Simulation summary

crystal, symmetry, system, method, remark, volume per atom [A^3/atom], experiment
Mn6Te5S, "R32, rhombohedral", -, SevenNet-0 (machine-learned potential), not the ground state, 22.0, -
Ti4GaS8, F-43m, -, MS0, -, 19.1, -
C15 ZrCo2, -, -, MACE-MPA-0 (machine-learned potential), -, 13.9, volume = 13.89 Å³/atom (diffraction)
CaCu2O3 (calcium copper oxide), "Pmmn, orthorhombic", +3% [100] uniaxial strain, SG4, -, 12.2, -